Li2Mn3VO8 (space group R-3m, #166) was studied in PBE+U, where its net magnetization equals 0.86 Bohr magnetons per atom.

Sr2TiNbO6 (space group P4/mmm, #123) (-3% biaxial strain in the (001) plane) was studied in MACE-MPA-0 (machine-learned potential), where its strain energy per atom equals 29.65 meV/atom and its average in-plane stress (tensile positive) equals -13.10 GPa.

Within MACE-MPA-0 (machine-learned potential), In2GaAl3N6 (space group Cm) (+1.6% uniaxial strain along [010]) is found to have a volume per atom of 12.5 A^3/atom.

ordered In0.5Ga0.5P (space group P3m1, #156) was studied in PBE, where its volume per atom equals 23.6 A^3/atom.

ordered Sn0.5Ge0.5S2 (space group I-4, #82) (+2.4% uniaxial strain along [100]) was studied in PBE0@PBE, where its computed bandgap equals 3.80 eV.

A sheet of TlGaTe2 was studied in PBEsol (remark: doubtful), where its CBM depth below vacuum equals 4.55 eV.

SnGe3O8 (space group Cmmm) (+1.2% uniaxial strain along [010]) was studied in HSE06@PBE, where its computed E_g (direct) equals 2.918 eV.

Within r2SCAN+rVV10, WMo3S4Se4 (space group P3m1) (-1% biaxial strain in the (0001) plane) is found to have a direction-averaged hole mass m_h (harmonic mean) of 1.047 m0.

In experiments on CdF2 (Fm-3m), the smallest direct gap is 8.4 eV. Within PBE0@PBE, fluorite CdF2 (space group Fm-3m) is found to have a computed E_g (direct) of 6.470 eV.

Within r²SCAN, TaMo (space group R-3m, #166) (+1.5% biaxial strain in the (0001) plane) is found to have a volume per atom of 17.0 A^3/atom.

Within PBEsol, Ba2LaCu2InO7 (space group Pmm2, #25) (remark: doubtful) is found to have a D(E) averaged from about 0.4 eV below to about 0.4 eV above E_F of 0.142 states/eV per atom.

Within PET-OMat-S (machine-learned potential), Na2MnF4 (space group I4/mmm) is found to have a highest zone-center phonon frequency of the computed cell of 516.9 cm-1.

orthorhombic NiGe was studied in LAK (remark: doubtful: it includes the strain energy of another functional's geometry), where its E_f equals -0.13 eV per atom.

ordered Nb0.5Ta0.5Si (space group Pmm2, #25) (at 2.5 GPa) was studied in PBE, where its volume per atom equals 15.6 A^3/atom.

Within LDA, Sc3GaO6 (space group R3, #146) (at 5 GPa) is found to have a direction-averaged hole mass m_h (harmonic mean) of 1.244 m0.

Within PBEsol, ordered Hf0.5Ti0.5N (space group P4/mmm, #123) (+3% biaxial strain in the (001) plane, other dimensions held) is found to have a D(E) averaged from about 0.2 eV below to about 0.2 eV above E_F of 0.430 states/eV per atom, a ⟨v_F⟩ of 7.094 10⁵ m/s, a strain energy per atom of 37.45 meV/atom and an average in-plane stress (tensile positive) of 18.04 GPa.

Within PET-OMat-S (machine-learned potential), LaScO3 (space group P-3m1, #164) is found to have an elastic stiffness constant C11 of 148.0 GPa, an elastic stiffness constant C12 of 180.6 GPa, an elastic stiffness constant C13 of 89.94 GPa, an elastic stiffness constant C33 of 149.1 GPa and an elastic stiffness constant C44 of 51.60 GPa.

Within r²SCAN, Zr2TiNbC2Si2 (space group Pmm2, #25) is found to have a D(E) averaged from about 0.2 eV below to about 0.2 eV above E_F of 0.466 states/eV per atom.

Within PET-OMat-S (machine-learned potential), Ga2Al2N3Sb (space group Pm, #6) is found to have a G_H of 52.56 GPa and a VRH-averaged elastic modulus E of 133.5 GPa.

full-Heusler Li2NaSb was studied in PET-OMAD-S+D3(BJ) (machine-learned potential), where its wavenumber of the lowest-lying optical phonon at the Brillouin zone centre (negative if imaginary) equals 161.2 cm-1.

HgBeS2 (space group P3m1, #156) was studied in PBEsol (remark: doubtful), where its total (electronic + ionic) dielectric constant equals 12.8.

ordered AlAs0.875Sb0.125 (space group Pm, #6) (+2.4% uniaxial strain along [010]) was studied in r²SCAN, where its lattice parameter along the a axis equals 9.614 Å, its b equals 4.145 Å, its cell length c equals 9.615 Å, its crystal density equals 3.740 g/cm³, its average nearest-neighbour interatomic distance equals 2.471 Å and its min. Sb–1NN distance equals 2.610 Å.

AuInSSe (space group Pmm2, #25) was studied in r2SCAN+rVV10, where its computed bandgap equals 0.00 eV.

Within MACE-MPA-0 (machine-learned potential), Ni4Cu3Al7 (space group P3m1) is found to have an elastic stiffness constant C44 of 13.18 GPa, a Poisson's ratio from the Hill-averaged bulk and shear moduli of 0.388, a polycrystalline longitudinal elastic wave velocity v_l of 5.260 km s⁻¹, a polycrystalline transverse sound velocity of 2.247 km s⁻¹ and a θ_D from the mean sound velocity of 316.1 K.